InB3N2As2 in R3m (at p = 16 GPa) was studied in DFT-PBEsol, where its volume equals 11 Å³/atom.
As measured, K2NaGaAs2 (Ibam) has a volume of 27.31 Å³/atom (diffraction). Within DFT-PBEsol, K2NaGaAs2 in Ibam is found to have a volume of 27 Å³/atom.
AlB2-type erbium disilicide (under uniaxial strain of -2% in the [0001] direction) was studied in DFT-PBEsol, where its volume equals 18 Å³/atom.
Within MACE-MPA-0 (machine-learned potential), CoPdNi in P3m1 is found to have a volume of 13 Å³/atom.
When Cu (Fm-3m) is measured, the volume is 11.81 Å³/atom (diffraction). Within PET-OMAD-S (machine-learned potential), face-centered cubic copper is found to have a volume of 11 Å³/atom.
Within DFT-PBE, ordered Al0.5Ga0.5P in P-4m2 is found to have a volume of 21 Å³/atom.
Hf3NbO8 in Amm2 was studied in SevenNet-l3i5 (machine-learned potential), where its volume equals 11 Å³/atom.
NiAg in R-3m was studied in MACE-MPA-0 (machine-learned potential), where its volume equals 15 Å³/atom.